luzonite Ga0.75Al0.25As by r2SCAN+rVV10 → modulus of elasticity in shear 47 GPa, elastic modulus (E) 116 GPa
Y3Bi2Te [No. 71] by r2SCAN+rVV10 → modulus of elasticity in shear 38 GPa, elastic modulus (E) 94 GPa
Ca5Al2Sb6 [Pbam] by r2SCAN+rVV10 → modulus of elasticity in shear 28 GPa, elastic modulus (E) 69 GPa; vs lab value: shear modulus = 24.8 GPa (polycrystal, 300 K, ultrasonic sound velocities)
HfIrZn [Cmcm] by r2SCAN meta-GGA → modulus of elasticity in shear 78 GPa, elastic modulus (E) 205 GPa